Calculated properties

Q: What does PBE+D3(BJ) give for GaB₃N₂P₂ (P3m1, no. 156)?
A: The unit cell dimension a is 2.579 Å, the unit-cell parameter c is 15.77 Å, the crystal density is 3.511 g/cm3 and the mean nearest-neighbour distance is 1.847 Å.

Task: estimate the PET-OMat-S (machine-learned potential) result for antifluorite Cu₂Te.
Answer: volume 19.4 Å³/atom

Q: What does optB88-vdW give for ZnB₄In (Pmmm, no. 47)?
A: The electronic density of states near the Fermi level (within about 0.2 eV) is 0.211 states/eV per atom.

Task: estimate the PBE+D3(BJ) result for ordered Ti₀.₈Zr₀.₂Se₂ (P3̄m1, no. 164).
Answer: crystal density 5.604 g/cm3, mean nearest-neighbour distance 2.572 Å, unit cell dimension a 3.534 Å, unit-cell parameter c 29.38 Å and avg. NN distance at the Ti site (6 neighbors) 2.552 Å

Q: What does DFT-LDA give for CoPd₂Ni₃ (Amm2, no. 38)?
A: The net spin moment is 0.73 μB/atom.

Task: estimate the DFT (PBE) result for AuScSe2 (P3m1) (remark: doubtful: it relaxed to a cell whose proportions differ from the given one's by over 8%; without LO-TO splitting).
Answer: highest Γ-point phonon frequency 294 1/cm

Q: What does PBE+D3(BJ) give for ordered Mg₀.₅Zn₀.₅O (Pmma, no. 51) (+1% biaxial strain parallel to (100))?
A: The ε(0) is 10.6.

Q: What does DFT (PBEsol) give for 8H-ZnS (+1% biaxial strain parallel to (101̄0))?
A: The strain-induced change in total energy is 1.445 meV per atom and the mean in-plane stress (negative in compression) is 1.371 GPa.

Task: estimate the DFT (PBEsol) result for YAlO₃ (Imma, no. 74) (+0.75% [001] uniaxial strain).
Answer: longest Y–X distance (X = first-shell neighbor) 2.327 Å and ⟨ε⊥⟩ -0.210 %

Task: estimate the PET-MAD-S 1.6 (machine-learned potential) result for W₂Mo₂Ge₃Si₅ (Pm, no. 6).
Answer: lowest zone-center optical phonon frequency (negative if imaginary) 136.2 1/cm

Q: What does DFT (PBEsol) give for Sc₂HfNbAg₄ (Pmm2, no. 25)?
A: The formation energy from the elements is -0.01 eV per atom.

Task: estimate the GFN1-xTB (tight binding) result for Pb₄SSeTe₂ (C2, no. 5).
Answer: volume 27.8 Å³/atom

Task: estimate the PET-OMat-S (machine-learned potential) result for CdInAlO4 (Imma) (+2.4% biaxial strain in the (001) plane).
Answer: volume 12.8 Å³/atom

Q: What does DFT (r2SCAN) give for CoAgCu₂ (Pmm2, no. 25)?
A: The net spin moment is 0.42 μB/atom.

Q: What does SevenNet-0 (machine-learned potential) give for BaTiO₃ (Amm2, no. 38)?
A: The volume is 13.6 Å³/atom.
Experiment gives it a volume of 12.87 Å³/atom (diffraction).

Task: estimate the DFT (PBE) result for PdIr₃Ge₄ (Pm, no. 6).
Answer: crystal density 12.53 g/cm3, mean nearest-neighbour distance 2.495 Å, unit cell dimension a 5.633 Å, unit cell dimension b 3.607 Å, unit-cell parameter c 6.349 Å and conventional unit-cell parameter β 90.37 degrees

Q: What does DFT-LDA give for rock salt HfN (Fm3̄m, no. 225)?
A: The bulk modulus is 309 GPa.
When HfN (Fm-3m) is measured, the bulk modulus is 306 GPa (rock salt, from single-crystal elastic constants).

Task: estimate the PET-OMat-S (machine-learned potential) result for Ru₂Co₂Cu₃Al₇ (P4mm, no. 99) (P = 12 GPa).
Answer: volume 12.1 Å³/atom

Task: estimate the PET-MAD-S 1.6 (machine-learned potential) result for TaSiC₂ (P6₃mc, no. 186).
Answer: lowest zone-center optical phonon frequency (negative if imaginary) 71.19 1/cm

Q: What does PBE+D3 give for beta-Si3N4 (P63/m) (+1.6% biaxial strain in the (0001) plane, other dimensions held)?
A: The calculated Eg (direct) is 4.436 eV.
Measurements on unstrained Si3N4 (Fd-3m) find a band gap of 4.85 eV (powder, soft X-ray emission and absorption).

Q: What does DFT (r2SCAN) give for GeSb₂Se₂Te₂ (R3̄m, no. 166) (-1.5% biaxial strain parallel to (0001))?
A: The out-of-plane strain normal to (0001) is 1.636 %.

Q: What does DFT (PBEsol) give for ThSbTe (P4/nmm, no. 129) (+1% biaxial strain parallel to (100))?
A: The volume is 29.2 Å³/atom.

Task: estimate the MACE-MPA-0 (machine-learned potential) result for Zr3Ti2Si3 (P63/mcm).
Answer: volume 17.5 Å³/atom

Task: estimate the DFT (PBE) result for α-Ta5Si3 (I4/mcm) (started as I4/mcm).
Answer: electronic density of states near the Fermi level (within about 0.4 eV) 0.366 states/eV per atom